First-principles data

## Lu2Si2O7 (C2/m), Ag substituting for Si, 1 in 6
HSE06 hybrid DFT results
calculated largest E_g near the Fermi energy: 3.321 eV
calculated occupied-unoccupied gap: 1.987 eV
net μ_spin per cell: 1 μ_B
maximum spin magnetic moment on a single atom: 0.752 μ_B
measured: undoped Lu2Si2O7 (C2/m): optical gap 7.15 eV (10 K, exciton peak in synchrotron VUV luminescence excitation)

## ilmenite-type zinc metastannate (R-3, #148), point defect Cd_Sn, 25% Cd-doped
MGGAC results
calculated largest E_g near the Fermi energy: 1.884 eV
calculated occupied-unoccupied gap: 0.358 eV
measured: undoped ZnSnO3 (R-3): optical gap 3.7 eV (at an unstated temperature, by optical absorption)

## ordered Mg0.25Zn0.75S0.75Te0.25 (P3m1, #156), point defect v_Te⁰ (next to 4 Zn), 48 atoms per supercell
HSE06 hybrid DFT results
calculated largest E_g near the Fermi energy: 1.043 eV
calculated occupied-unoccupied gap: 1.043 eV

## Cu1 P3 Si2 (Cc, #9)
LMBJ results
calculated largest E_g near the Fermi energy: 0.736 eV
calculated occupied-unoccupied gap: 0.736 eV

## ordered Sr2PCl0.5Br0.5 (P2/m, #10), point defect v_P⁰ (site 1 of 2), 32 atoms per supercell
DD-RSH-CAM results
calculated largest E_g near the Fermi energy: 1.089 eV
calculated occupied-unoccupied gap: 0.000 eV

## Br3 Cu1 K2 (Pnma, #62), point defect I_Br (site 1 of 3), 1 in every 24 substituted
CAM-B3LYP results
calculated largest E_g near the Fermi energy: 6.685 eV
calculated occupied-unoccupied gap: 6.685 eV

## HgZnSSe (Cm), neutral S-on-Se antisite (site 3 of 3), 48-atom cell
HSE06 hybrid DFT results
calculated largest E_g near the Fermi energy: 0.708 eV
calculated occupied-unoccupied gap: 0.708 eV

## Ag1 Al1 Hg2 Te4 (I-42m, #121)
sX-LDA results
calculated largest E_g near the Fermi energy: 0.697 eV
calculated occupied-unoccupied gap: 0.697 eV

## magnesium cyanamide (MgCN2) (R-3m, #166)
rMGGAC results
calculated largest E_g near the Fermi energy: 4.641 eV
calculated occupied-unoccupied gap: 4.641 eV

## Br4 Cu2 Zn1 (P-42m, #111), point defect Cd_Cu, 1 in every 8 substituted
HSE06 hybrid DFT results
calculated largest E_g near the Fermi energy: 1.637 eV
calculated occupied-unoccupied gap: 0.454 eV
net μ_spin per cell: 0.999 μ_B
maximum spin magnetic moment on a single atom: 0.319 μ_B

## Al2 As6 Ga5 P1 (I-4m2, #119)
HSE06 hybrid DFT results
calculated largest E_g near the Fermi energy: 1.665 eV
calculated occupied-unoccupied gap: 1.665 eV

## Be1 Se2 Zn1 (P-4m2, #115)
DFT-LDA results
calculated largest E_g near the Fermi energy: 2.190 eV
calculated occupied-unoccupied gap: 2.190 eV

## Ca2 O6 Pb1 Zr1 (R3, #146), point defect Pb_Ca⁰ (site 1 of 2), 40 atoms per supercell
HSE06 hybrid DFT results
calculated largest E_g near the Fermi energy: 2.994 eV
calculated occupied-unoccupied gap: 2.994 eV

## strontium orthostannate (Sr2SnO4) (P42/ncm, #138), point defect K_Sr, 1 in every 8 substituted
r2SCAN+D3(BJ) results
calculated largest E_g near the Fermi energy: 3.576 eV
calculated occupied-unoccupied gap: 0.000 eV
measured: undoped Sr2SnO4 (Cmce): optical gap 4.6 eV (roughly, at an unstated temperature, by optical absorption)

## ordered Ga0.6Al0.4P0.2As0.8 (P1, #1), point defect v_Al⁰ (next to 4 As), 30 atoms per supercell
N12-SX results
remark: doubtful: a hybrid seldom loses a moment, so this one has probably kept a false state from its start
calculated largest E_g near the Fermi energy: 1.620 eV
calculated occupied-unoccupied gap: 0.000 eV
net μ_spin per cell: 0.000 μ_B
maximum spin magnetic moment on a single atom: 0.000 μ_B

## As2 B4 P1 Sb1 (Pmm2, #25), point defect P_i⁰, 64 atoms per supercell
HSEsol results
calculated largest E_g near the Fermi energy: 0.817 eV
calculated occupied-unoccupied gap: 0.262 eV
net μ_spin per cell: 1 μ_B
maximum spin magnetic moment on a single atom: 0.102 μ_B